Task: estimate the HSE06 result for B1 Cl2 Cs1 O3 Zn2 in No. 155 (ε<sub>biax</sub> = -0.5% in the (0001) plane).
Answer: calculated energy band gap 5.55 eV

Q: What does HISS give for Y2ZnIn in P4/mmm (+2.4% uniaxial strain along [001])?
A: The calculated energy band gap is 0.00 eV.

Q: What does HISS give for Sb2 Sn1 Zn1 in No. 122 (uniaxial strain ε = -3% along [110])?
A: The calculated energy band gap is 0.72 eV.
In experiments on unstrained Sb2 Sn1 Zn1 (chalcopyrite, I-42d), the band gap is 0.4 eV (298 K).

Task: estimate the PBEsol result for Pt3 Sn1 in No. 194 (fixed Ni<sub>3</sub>Sn cell).
Answer: calculated energy band gap 0.00 eV

Task: estimate the r²SCAN result for At2 Cs2 O1 Rb2 in No. 139.
Answer: calculated energy band gap 1.33 eV

Task: estimate the HSE06 result for Ba1 O18 Pb2 V6 in No. 5 (shear strain of +1.5% between the [001] and [010] directions).
Answer: calculated energy band gap 4.07 eV

Q: What does AM05 give for SrLu2S2H4 in I4/mmm (remark: doubtful: the gap is so narrow that the bands may be crossed or inverted)?
A: The calculated energy band gap is 0.10 eV.

Q: What does HISS give for Ag1 O3 Se1 in No. 11?
A: The calculated energy band gap is 2.64 eV.

Q: What does GAM give for Br2 Pd1 Te1 in No. 11?
A: The calculated energy band gap is 0.30 eV.

Task: estimate the HSE06 result for YScIn2N4 in I4/mmm (at 8 GPa).
Answer: calculated energy band gap 1.25 eV

Task: estimate the TM result for ordered Ga<sub>0.75</sub>Al<sub>0.25</sub>As<sub>0.5</sub>Sb<sub>0.5</sub> in No. 25 (ε<sub>biax</sub> = -0.8% in the (100) plane).
Answer: calculated energy band gap 0.34 eV

Task: estimate the PBEsol+D3 result for MgZnO2 in P63mc (at 6 GPa).
Answer: calculated energy band gap 1.70 eV
In the lab, MgZnO2 (alloy, P63mc) shows a band gap of 4.5 eV (film).

Q: What does HSE06 give for Al3 Co1 Ni2 Zr3 in No. 189?
A: The calculated energy band gap is 0.00 eV.

Q: What does rev-vdW-DF2 give for Ru1 Ti5 in No. 65 (uniaxial strain ε = +1% along [100])?
A: The calculated energy band gap is 0.00 eV.

Q: What does LDA give for F in P63/m (at 4 GPa)?
A: The calculated energy band gap is 2.17 eV.

Task: estimate the PBEsol result for Mn2 N1 in No. 194.
Answer: calculated energy band gap 0.00 eV